Calculated properties

[r2SCAN] Hg2Pr [P6/mmm] (remark: not the ground state; doubtful): average DOS within approximately ±0.2 eV of the Fermi level = 1.311 states/eV per atom, mean Fermi speed = 2.303 10⁵ m/s, spin polarization ratio near the Fermi energy = 67.33 %
[PBEsol+D3(BJ)] InGaAsBi [P3m1] (remark: doubtful): average DOS within approximately ±0.2 eV of the Fermi level = 0.224 states/eV per atom
[PBE] ScSbO4 [P-4m2]: average DOS within approximately ±0.2 eV of the Fermi level = 0.023 states/eV per atom
[PBEsol] RuZrSr2O6 [I4/m]: average DOS within approximately ±0.2 eV of the Fermi level = 0.269 states/eV per atom, spin polarization ratio near the Fermi energy = -94.66 %, max. atomic spin moment ms = 1.388 μ_B
[AM05] PbHgSSe [Pmm2] (remark: doubtful): average DOS within approximately ±0.2 eV of the Fermi level = 0.062 states/eV per atom
[revTPSS] gamma-CuTi, +1.5% uniaxial strain along [110], other dimensions held: average DOS within approximately ±0.2 eV of the Fermi level = 0.621 states/eV per atom, mean Fermi speed = 3.739 10⁵ m/s
[TPSS] TaVWN3 [Amm2], +1.2% uniaxial strain along [001]: average DOS within approximately ±0.2 eV of the Fermi level = 0.432 states/eV per atom
[PBEsol] AgCrWS4 [P2/m]: average DOS within approximately ±0.2 eV of the Fermi level = 0.339 states/eV per atom, spin polarization ratio near the Fermi energy = -24.55 %, max. atomic spin moment ms = 2.077 μ_B
[LAK] MnCrB8 [P2/m]: average DOS within approximately ±0.2 eV of the Fermi level = 0.090 states/eV per atom, spin polarization ratio near the Fermi energy = 10.42 %, max. atomic spin moment ms = 0.864 μ_B
[PBE] Ti4Si3Ge [P2/m], +2% biaxial strain in the (100) plane: average DOS within approximately ±0.2 eV of the Fermi level = 0.531 states/eV per atom, E(ε) − E(0) = 8.351 meV atom⁻¹, direction-averaged in-plane stress σip (positive for tension) = 4.250 GPa
[r2SCAN] Ga3Ta2 [P4/m]: average DOS within approximately ±0.2 eV of the Fermi level = 0.449 states/eV per atom
[LDA (VWN)] SnSi2Ge3 [P3m1], at 1 GPa: average DOS within approximately ±0.2 eV of the Fermi level = 0.062 states/eV per atom
[PBE] PdPtSi2 [Pmn21], +1.6% biaxial strain in the (100) plane: average DOS within approximately ±0.2 eV of the Fermi level = 0.264 states/eV per atom, E(ε) − E(0) = 4.523 meV atom⁻¹, direction-averaged in-plane stress σip (positive for tension) = 2.526 GPa
[r2SCAN] NbHg [Pmma], on the lattice of NbRh: average DOS within approximately ±0.2 eV of the Fermi level = 0.679 states/eV per atom, mean Fermi speed = 3.871 10⁵ m/s
[LDA] GaNiLi [P-62m]: average DOS within approximately ±0.2 eV of the Fermi level = 0.408 states/eV per atom
[PBEsol] Ba2TaSnO6 [P4/mmm], +3.6% biaxial strain in the (001) plane, other dimensions held: average DOS within approximately ±0.2 eV of the Fermi level = 0.096 states/eV per atom, direction-averaged in-plane stress σip (positive for tension) = 11.21 GPa
[PBE] Ru2Cu [I4/mcm]: average DOS within approximately ±0.2 eV of the Fermi level = 1.103 states/eV per atom
[optB88-vdW] MoNbN2Cl2 [P-6m2]: average DOS within approximately ±0.2 eV of the Fermi level = 0.818 states/eV per atom
[r2SCAN] Ni4GeSi3 [R3], +0.5% biaxial strain in the (0001) plane: average DOS within approximately ±0.2 eV of the Fermi level = 0.315 states/eV per atom, E(ε) − E(0) = 0.473 meV atom⁻¹, direction-averaged in-plane stress σip (positive for tension) = 1.331 GPa
[PBE] MoTiN2 [P-3m1] (remark: doubtful): average DOS within approximately ±0.2 eV of the Fermi level = 0.291 states/eV per atom, mean Fermi speed = 3.348 10⁵ m/s
[LDA (VWN)] AuSbSe2 [P4mm] (remark: doubtful): average DOS within approximately ±0.2 eV of the Fermi level = 0.275 states/eV per atom
[SCAN] Al4CuAg [I422]: average DOS within approximately ±0.2 eV of the Fermi level = 0.332 states/eV per atom
[r2SCAN+rVV10] GaAuS2 [P-6m2]: average DOS within approximately ±0.2 eV of the Fermi level = 0.262 states/eV per atom
[PBEsol+D3(BJ)] B2 MgAg [Pm-3m]: average DOS within approximately ±0.2 eV of the Fermi level = 0.264 states/eV per atom, mean Fermi speed = 13.39 10⁵ m/s
[PBE] L12 Ni3Mn, +1% uniaxial strain along [111]: average DOS within approximately ±0.2 eV of the Fermi level = 1.003 states/eV per atom, spin polarization ratio near the Fermi energy = -0.48 %, max. atomic spin moment ms = 3.257 μ_B, E(ε) − E(0) = 1.102 meV atom⁻¹, uniaxial stress (tension positive) = 3.047 GPa; vs measured: unstrained Ni3Mn (Pm-3m): ordered moment 3.5 μB (for Mn, roughly)
[PBE] InPdLaO4 [I4mm], at 16 GPa (remark: doubtful): average DOS within approximately ±0.2 eV of the Fermi level = 0.077 states/eV per atom
[AM05] HfTiCN [R3m], -1.5% uniaxial strain along [0001]: average DOS within approximately ±0.2 eV of the Fermi level = 0.291 states/eV per atom, mean Fermi speed = 6.704 10⁵ m/s
[PBEsol] CoFeB2 [Amm2]: average DOS within approximately ±0.2 eV of the Fermi level = 0.647 states/eV per atom, mean Fermi speed = 2.037 10⁵ m/s, spin polarization ratio near the Fermi energy = -33.01 %, max. atomic spin moment ms = 0.977 μ_B
[LDA] NbTaC [P3m1]: average DOS within approximately ±0.2 eV of the Fermi level = 0.327 states/eV per atom, mean Fermi speed = 3.392 10⁵ m/s
[PBE+D3(BJ)] AgIn2Sr [P4/mmm]: average DOS within approximately ±0.2 eV of the Fermi level = 0.360 states/eV per atom, mean Fermi speed = 6.996 10⁵ m/s
[PBE] Co2Ni2GeSi [P-6m2]: average DOS within approximately ±0.2 eV of the Fermi level = 0.703 states/eV per atom, spin polarization ratio near the Fermi energy = -17.78 %, max. atomic spin moment ms = 0.349 μ_B
[PBE] MoZrN2 [R-3m]: average DOS within approximately ±0.2 eV of the Fermi level = 0.544 states/eV per atom, mean Fermi speed = 4.769 10⁵ m/s